Computed values

Cu3O2(BO3) (P21/c) | r2SCAN | theoretical band gap: 0.10 eV
MoRu₃ (Pmmn) | HSE06 | theoretical band gap: 0.00 eV
UAu₂Si₂ (P4/nmm) | HSE06 | theoretical band gap: 0.00 eV; vs expt.: UAu2Si2 (I4/mmm): band gap = 0 eV (a metal, no gap)
Cs₃SrPu₂O₉ (Cm) | HSE06 | theoretical band gap: 2.36 eV